[PBEsol+SOC] manganese monoxide (space group R3m, #160): magnetic moment per atom = 0.0 μ_B/atom
[DFT-r2SCAN] WSi3C4 (space group Amm2, #38), (001)-plane biaxial strain: -4.5%: a-axis length = 2.931 Å, b = 6.062 Å, lattice parameter c = 9.482 Å, density ρ = 6.232 g/cm³, mean nearest-neighbour distance = 1.865 Å, shortest bond length from Si to its first coordination sphere = 1.829 Å
[DFT-PBEsol] Mg2Zn4Se4STe (space group P1): static dielectric constant κ = 9
[DFT (LDA)] SnGe7Si4 (space group P1), +1.6% biaxial strain in the (001) plane: volume per atom = 23 A^3/atom
[r2SCAN+D3(BJ)] AlGa2AsO7 (space group Cm, #8): directionally averaged hole effective mass (harmonic mean) = 4.320 m_0
[DFT-r2SCAN] Y2CuGe (space group Amm2, #38): volume per atom = 23 A^3/atom
[DFT-PBEsol] Mg2PN3 (space group Cmc21, #36), (100)-plane biaxial strain: +1%: calculated electronic band gap = 3.5 eV; vs observed: unstrained Mg2PN3 (Cmc21): optical gap 5.0 eV (at an unstated temperature, by diffuse reflectance spectroscopy)
[PET-MAD-S 1.6+D3(BJ) (machine-learned potential)] Lu2YAlO6 (space group R-3, #148), fixed La2YAlO6 cell (remark: without LO-TO splitting): highest phonon wavenumber at q = 0 (without LO–TO splitting) = 622 1/cm
[DFT-PBEsol] Li2AcBSe3S (space group Cm): lowest optical-branch frequency at the BZ center (negative for an imaginary mode) = 78.27 1/cm, average high-frequency dielectric constant = 6.688, static refractive index n(0) averaged over directions = 2.586
[DFT-PBEsol] Sr2ZrSnO6 (space group C2/m): volume per atom = 13 A^3/atom
[PET-MAD-S 1.6+D3(BJ) (machine-learned potential)] AgCuHgGeSe4 (space group I-4, #82), (100)-plane biaxial strain: +1%: volume per atom = 25 A^3/atom
[r2SCAN+SOC] CsRbLiInH6 (space group P3m1): calculated electronic band gap = 2.1 eV
[DFT-r2SCAN] Mg2YCu2 (space group I4/mmm, #139), fixed Mg2YPd2 cell: lowest optical-branch frequency at the BZ center (negative for an imaginary mode) = 111.9 1/cm
[PET-OMAD-S (machine-learned potential)] HfGe (space group P63/mmc, #194), NiAs-type before relaxation: formation energy from the elements = -0.6 eV/atom
[DFT-r2SCAN] Ni5SiAs (space group P4/mmm, #123), -0.5% strain applied along the [001] axis: average lateral strain = 0.217 %
[MACE-MPA-0 (machine-learned potential)] rhombohedral BTO, (11-20)-plane biaxial strain: +0.8%: volume per atom = 14 A^3/atom; vs observed: unstrained BaTiO3 (R3m): volume 12.83 Å³/atom (diffraction)